DFT results

Q: What does r2SCAN+rVV10 give for KNa₂Li₂Bi₄ (space group No. 139)?
A: The atomic volume is 26.6 A^3/atom.

Task: estimate the PBE result for Nb₄Mn₄GaSb₃ (space group No. 215).
Answer: atomic volume 18.4 A^3/atom

Q: What does r2SCAN give for Ca₂ThS₃ (space group No. 12)?
A: The atomic volume is 23.0 A^3/atom.

Task: estimate the r2SCAN result for MgPdCuGe (space group No. 216).
Answer: atomic volume 14.6 A^3/atom

Q: What does r2SCAN give for Li₃Ge (space group No. 166)?
A: The atomic volume is 15.1 A^3/atom.

Q: What does PBEsol give for YPtSi₃ (space group No. 107)?
A: The atomic volume is 17.0 A^3/atom.

Q: What does r2SCAN+rVV10 give for Ba₂TaO₃N (space group No. 107)?
A: The atomic volume is 16.2 A^3/atom.

Task: estimate the PBEsol result for nickel beryllide (NiBe) (space group No. 221).
Answer: atomic volume 8.6 A^3/atom

Q: What does r2SCAN give for Li₂RhP₂ (space group No. 64)?
A: The atomic volume is 14.7 A^3/atom.

Task: estimate the r2SCAN result for PtGaGe (space group P4/nmm).
Answer: atomic volume 17.8 A^3/atom

Task: estimate the r2SCAN result for LiMgRh₃Zn (space group No. 174).
Answer: atomic volume 13.8 A^3/atom

Task: estimate the HSE06 result for PbTaF₇ (space group No. 11).
Answer: atomic volume 14.0 A^3/atom

Q: What does r2SCAN+rVV10 give for silver copper sulfide (AgCuS) (space group No. 63)?
A: The atomic volume is 17.8 A^3/atom.
In the lab, it shows a volume of 18.00 Å³/atom (diffraction).

Q: What does r2SCAN+U give for NiCoOF₃ (space group No. 8)?
A: The atomic volume is 11.0 A^3/atom.

Q: What does r2SCAN give for LaPdGe (space group Pnma)?
A: The atomic volume is 22.2 A^3/atom.

Q: What does r2SCAN give for Re₃BeAlSi₄ (space group No. 5)?
A: The atomic volume is 12.7 A^3/atom.

Task: estimate the r2SCAN result for CaY₂CBr₄ (space group No. 164).
Answer: atomic volume 27.3 A^3/atom

Q: What does r2SCAN give for LaIr₃Ga₂ (space group No. 65)?
A: The atomic volume is 17.8 A^3/atom.

Q: What does r2SCAN give for K2Sn2SbAs (space group Pmc21)?
A: The atomic volume is 34.2 A^3/atom.

Q: What does r2SCAN give for LiPt2Cd (space group Fm-3m)?
A: The atomic volume is 15.4 A^3/atom.

Q: What does r2SCAN give for NaLa₂TaO₆ (space group No. 14)?
A: The atomic volume is 13.9 A^3/atom.

Task: estimate the r2SCAN result for Ta₃C₂S₂ (space group No. 166).
Answer: atomic volume 15.0 A^3/atom

Task: estimate the r2SCAN result for BaScO2(OH) (space group Pm).
Answer: atomic volume 12.6 A^3/atom

Task: estimate the r2SCAN result for Lu₄NiGa₁₂ (space group No. 229).
Answer: atomic volume 17.4 A^3/atom

Q: What does r2SCAN give for Na₂ZnSiS₄ (space group No. 5)?
A: The atomic volume is 21.6 A^3/atom.

Q: What does r2SCAN+rVV10 give for Ge₃Br₂Cl₄ (space group No. 2)?
A: The atomic volume is 28.0 A^3/atom.

Q: What does r2SCAN give for NaAgI₂ (space group No. 156)?
A: The atomic volume is 35.2 A^3/atom.

Task: estimate the r2SCAN result for YRuP (space group P63/mmc).
Answer: atomic volume 18.8 A^3/atom

Task: estimate the r2SCAN result for CaIr₂Ge₂ (space group No. 139).
Answer: atomic volume 17.9 A^3/atom

Task: estimate the r2SCAN result for Cs4ThO4 (space group P42/nmc).
Answer: atomic volume 27.3 A^3/atom

Task: estimate the r2SCAN+rVV10 result for vanadium dioxyfluoride (VO₂F) (space group No. 9) (no spin).
Answer: atomic volume 11.7 A^3/atom

Task: estimate the r2SCAN result for CaMgIn₆ (space group No. 225).
Answer: atomic volume 25.0 A^3/atom